| compound | symmetry | system | functional | remark | result | lab value |
|---|---|---|---|---|---|---|
| N₂Si | Pa3̄ | -2% uniaxial strain along [111] | SevenNet-l3i5 (machine-learned potential) | - | V/N 7.5 Å^3/atom | - |
| Ta-Ir-Rh-Ni compound TaIrRhNi | Pmmm | - | SevenNet-l3i5 (machine-learned potential) | - | polycrystalline shear modulus in the Voigt-Reuss-Hill approximation 74.27 GPa; isotropic Young's modulus in the Voigt–Reuss–Hill (VRH) scheme 203.4 GPa; polycrystalline Poisson's ratio ν (Hill average) 0.369; vL (polycrystal) 4.798 km/s; polycrystalline transverse sound velocity 2.186 km/s; θD from elastic constants 302.4 K | - |
| NbGaF₆ (niobium gallium fluoride) | P312 | +1.6% biaxial strain in the (0001) plane | SevenNet-0 (machine-learned potential) | doubtful: it relaxed to a cell whose proportions differ from the given one's by over 8% | V/N 19.3 Å^3/atom | - |
| Al5As4Sb | I-4m2 | - | PET-OMat-S (machine-learned potential) | - | wavenumber of the lowest-lying optical phonon at the Brillouin zone centre (negative if imaginary) 59.49 cm⁻¹; orientation-averaged phonon thermal conductivity at room temperature 34.16 W m⁻¹ K⁻¹; 300 K lattice thermal conductivity (LTC) transverse to the c axis 40.77 W m⁻¹ K⁻¹; Tr(κL)/3 at room temperature with zero isotopic mass variance 34.41 W m⁻¹ K⁻¹ | - |
| As₂Ga₅P₂Sb | R3m | - | PBE0 | - | computed lowest direct band-gap energy E_dir 1.178 eV | - |
| GePb₃Sn₂ | P3m1 | - | PBEsol | - | V/N 35.9 Å^3/atom | - |
| Ca₄ZnSe₅ (calcium zinc selenide) | R3̄m | - | OFR2 | doubtful: it includes the strain energy of another functional's geometry | formation energy from the elements -1.78 eV/atom | - |
| ScSbSe | P4/nmm | +3% uniaxial strain along [001] | WC | - | average DOS within approximately ±0.2 eV of the Fermi level 0.436 states/eV per atom | - |
| barium silicide (BaSi₂) | P6/mmm | - | AM05 | - | V/N 24.3 Å^3/atom | volume 26.87 Å³/atom (diffraction) |
| SiGe | R-3m | +3% biaxial strain in the (11-20) plane, other dimensions held | GFN1-xTB (tight binding) | - | wavenumber of the lowest-lying optical phonon at the Brillouin zone centre (negative if imaginary) 51.16 cm⁻¹ | - |
| tetragonal potassium azide | - | -2% uniaxial strain along [100] | PET-OMAD-S (machine-learned potential) | - | V/N 16.0 Å^3/atom | unstrained KN3 (I4/mcm): volume 16.62 Å³/atom (diffraction) |
| Ba-Rh-Cu compound BaRhCu₂ | R3̄m | - | HSE06 | - | V/N 21.8 Å^3/atom | - |
| CPSb₂Ta₄ | P3̄m1 | - | PET-OMat-S (machine-learned potential) | - | polycrystalline shear modulus in the Voigt-Reuss-Hill approximation 61.44 GPa; isotropic Young's modulus in the Voigt–Reuss–Hill (VRH) scheme 163.9 GPa; elastic stiffness c11 216.7 GPa; elastic stiffness c12 117.9 GPa; elastic stiffness c13 146.2 GPa; elastic stiffness c33 232.9 GPa | - |
| Ba₂LaTaSe₆ (barium lanthanum tantalum selenide) | R3̄ | - | vdW-DF2 | - | direction-averaged hole mass mh (harmonic mean) 0.389 m0; elastic stiffness c11 75.23 GPa; elastic stiffness c12 41.57 GPa; elastic stiffness c13 28.87 GPa; elastic stiffness c33 57.18 GPa | - |
| L12 Rh₃Zr | Pm3̄m | +1.2% biaxial strain in the (111) plane | HSE06 | - | wavenumber of the lowest-lying optical phonon at the Brillouin zone centre (negative if imaginary) 154.4 cm⁻¹ | - |
| ScTiMn4 | F-43m | -3% biaxial strain in the (111) plane | PBEsol | - | cell parameter a 6.697 angstrom; density ρ 6.933 g/cm3; mean nearest-neighbour distance 2.464 angstrom; shortest Ti–X distance (X in the first shell) 2.726 angstrom; longest Ti–neighbour distance in the first coordination sphere 2.996 angstrom; εzz (z normal to the (111) plane) 3.653 % | - |
| AlIn₃N₂P₂ | Cmm2 | - | rev-vdW-DF2 | doubtful: it includes the strain energy of another functional's geometry | formation energy from the elements -0.18 eV/atom | - |
| Pd-Cu-In compound PdCu₂In | P4/mmm | - | LDA | - | average DOS within approximately ±0.2 eV of the Fermi level 0.381 states/eV per atom; mean magnitude of the group velocity on the Fermi surface 7.264 10⁵ m/s | - |
| Ta₃VC₄ (tantalum vanadium carbide) | Pm3̄m | - | PET-MAD-S 1.6 (machine-learned potential) | - | polycrystalline shear modulus in the Voigt-Reuss-Hill approximation 152.7 GPa; isotropic Young's modulus in the Voigt–Reuss–Hill (VRH) scheme 381.6 GPa; frequency of the highest optical mode at Γ in the computed cell 588.7 cm⁻¹; energy relative to the composition-weighted average of TaC and VC in their Fm3̄m forms 12.40 meV per atom; polycrystalline Poisson's ratio ν (Hill average) 0.250; vL (polycrystal) 6.053 km/s | - |
| Ta-Nb-Ru compound TaNbRu₂ | Imma | - | PBEsol | - | V/N 15.5 Å^3/atom | - |
| As₅Ga₅InP | Pmm2 | - | r²SCAN | - | V/N 23.2 Å^3/atom | - |
| Na2H2SSe | Pm | - | HSE06 | - | computed band gap Eg 3.97 eV | - |
| Ni-Ga-Al compound Ni₂GaAl | P4/mmm | - | PBEsol | - | basal-plane resistivity scaling figure of merit (ρ0λ) 7.091 10⁻¹⁶ Ω m²; ρλ product along [001] 7.608 10⁻¹⁶ Ω m² | - |
| Rb₂AuAgSe₂ (rubidium gold silver selenide) | C2/m | - | PBEsol | without LO-TO splitting | highest phonon wavenumber at q = 0 (without LO–TO splitting) 263 cm⁻¹ | - |